Simulation summary

| compound | space group | case | theory | remark | result | experiment |
|---|---|---|---|---|---|---|
| AlGa₂Ni₃ | P3̄m1 | - | DFT-PBEsol | - | basal-plane resistivity due to electron-phonon scattering at 300 K 8.730 uOhm cm; c-axis resistivity due to electron-phonon scattering at 300 K 8.993 uOhm cm; electron-phonon coupling constant λ 0.397; conduction-electron mean free path at 300 K 11.21 nm | - |
| cubic double perovskite AlO₆Sr₂Ta | - | at 4 GPa | vdW-DF-C09 | - | atomic volume 11.6 Å³ per atom | - |
| NbTa3Si2 | Fmm2 | - | DFT-r2SCAN | - | crystal density 11.91 g/cm3; mean distance to the closest neighbouring atom 2.599 Å; a 5.056 Å; unit-cell edge length b 8.739 Å; lattice parameter c 8.735 Å; mean distance d_avg of the 15 nearest atoms from the Nb site 3.020 Å | - |
| AgBaSTe₂Y | Cmcm | - | DFT-HSE06 | - | calculated energy band gap 1.41 eV | - |
| CoGa₄Ge₄Ni₃ | I4̄2m | -1.2% uniaxial strain along [110] | DFT-PBEsol | - | calculated energy band gap 0.00 eV | - |
| In₂La₃Zn | P4/mmm | +2.25% biaxial strain in the (001) plane | DFT-r2SCAN | - | lattice strain Δd/d0 of the (001) planes -2.648 % | - |
| L12 AuNi₃ | - | - | HISS | - | bulk modulus B 158 GPa | - |
| SeV | P6₃/mmc | -2% uniaxial strain along [0001] | DFT-HSE06 | not the ground state | lowest q = 0 optical phonon frequency ν_opt (minus sign if imaginary) 159.9 cm^-1 | - |
| CdHgS₃Zn | Pmm2 | - | PET-OMat-S (machine-learned potential) | - | lowest q = 0 optical phonon frequency ν_opt (minus sign if imaginary) 26.78 cm^-1; κl,avg (300 K) 2.014 W m-1 K-1; orientation-averaged phonon thermal conductivity at 300 K for isotopically pure material 2.043 W m-1 K-1 | - |
| As₂BaCdSr | Cmc2₁ | - | DFT-r2SCAN | - | crystal density 5.282 g/cm3; mean distance to the closest neighbouring atom 2.930 Å; a 4.548 Å; unit-cell edge length b 17.66 Å; lattice parameter c 7.631 Å; mean distance d_avg of the 4 nearest atoms from the Cd site 2.794 Å | - |
| NbTe2Br2 | P-1 | +3% biaxial strain in the (001) plane | r²SCAN+D3(BJ) | - | strain energy per atom 14.83 meV/atom; ⟨σ∥⟩ (tension positive) 2.548 GPa | - |
| Al₆As₅P | C222 | - | PET-MAD-S 1.6 (machine-learned potential) | - | ΔEf -0.63 eV atom⁻¹ | - |
| AlCo₂Ta | Fm3̄m | -2.25% biaxial strain in the (001) plane | SevenNet-0 (machine-learned potential) | - | strain energy per atom -0.108 meV/atom; ⟨σ∥⟩ (tension positive) -0.510 GPa | - |
| AgCo₃Ni₂ | P4/mmm | - | MACE-MPA-0 (machine-learned potential) | - | bulk modulus B 179 GPa | - |
| MgTe₂ | Pnnm | - | DD-r²SCANH | - | calculated minimum vertical band gap 1.520 eV | - |
| D03 Fe₃Ge | - | +1.2% uniaxial strain along [111] | optB88-vdW | - | density of states within about 0.2 eV of the Fermi energy 0.803 states/eV per atom; average band velocity magnitude at EF 2.657 10⁵ m/s; spin polarization near EF -22.60 %; highest spin magnetic moment among all atomic sites 2.531 μ_B; strain energy per atom 1.516 meV/atom; applied uniaxial stress (σ > 0 for tension) 3.406 GPa | unstrained Fe3Ge (Pm-3m): ordered moment 2.2 μB (for Fe, magnetization and Mossbauer spectroscopy) |
| Ca4N2ClI | R-3m | - | PET-OMat-S (machine-learned potential) | without LO-TO splitting | highest-frequency Γ mode without LO–TO splitting 469 cm^-1 | - |
| WS2 | P63/mmc | on the lattice of WSe2 | evGW0@r²SCAN | - | calculated minimum vertical band gap 1.939 eV | WS2 (P63/mmc): smallest direct gap 1.97 eV (roughly, as the A exciton's energy, at an unstated temperature, by spectroscopic ellipsometry, on exfoliated multilayer flakes) |
| BiO₂SSc | P4mm | - | DFT (LDA) | - | bulk modulus B 107 GPa | - |
| B1 FK | - | -0.8% biaxial strain in the (111) plane | DFT-PBEsol | - | calculated minimum vertical band gap 6.163 eV | unstrained FK (rocksalt, Fm-3m): band gap 10.7 eV |
| Ag₂K₂SeTe | P6̄m2 | - | N12 | - | C44 10.75 GPa; Hill-averaged Poisson ratio 0.267; isotropic aggregate VP 3.106 km/s; isotropic aggregate VS 1.752 km/s; ΘD (elastic) 187.3 K | - |
| Cu₃Sn | Pm3̄m | - | DFT-PBEsol | - | density of states within about 0.4 eV of the Fermi energy 0.288 states/eV per atom; maximum phonon frequency at Γ (simulation cell) 223.7 cm^-1 | - |
| As₇P₅Ru₃ | P1 | - | DFT-r2SCAN | - | a 4.919 Å; unit-cell edge length b 7.487 Å; lattice parameter c 7.851 Å; crystal density 6.176 g/cm3; mean distance to the closest neighbouring atom 2.308 Å; shortest P–neighbor distance in the first coordination shell 2.281 Å | - |
| MnPtSe₄ | P2/m | - | DFT (LDA) | not the ground state; doubtful: it relaxed to a cell whose proportions differ from the given one's by over 8% | ΔEf -0.36 eV atom⁻¹ | - |
| SiTe₂ | I4̄2d | - | LC-ωPBE | - | calculated minimum vertical band gap 6.590 eV | - |
| HfO2 | P42/nmc | - | HISS | - | calculated energy band gap 7.10 eV | HfO2 (amorphous): band gap 5.7 eV (electron energy loss spectroscopy) |
| PtTa | Cmcm | - | DFT-r2SCAN | - | longest Ta–X distance (X = first-shell neighbor) 2.831 Å | - |
| Cu₉LiPd₂ | P3̄m1 | - | r²SCAN+rVV10 | - | atomic volume 12.0 Å³ per atom | - |
| Ag₄Rh | I4/m | +1.2% uniaxial strain along [001] | DFT-HSE06 | - | density of states within about 0.2 eV of the Fermi energy 0.301 states/eV per atom; strain energy per atom 0.529 meV/atom; applied uniaxial stress (σ > 0 for tension) 0.723 GPa | - |
| CuNiSb₂Sr₂ | P6̄m2 | - | DFT (LDA) | - | atomic volume 23.9 Å³ per atom | - |
| beta-cristobalite AlPO4 | F-43m | - | PBEsol+U | without LO-TO splitting | highest-frequency Γ mode without LO–TO splitting 1167 cm^-1 | - |
| GaHfV | P4/nmm | - | DFT-PBEsol | - | atomic volume 16.3 Å³ per atom | - |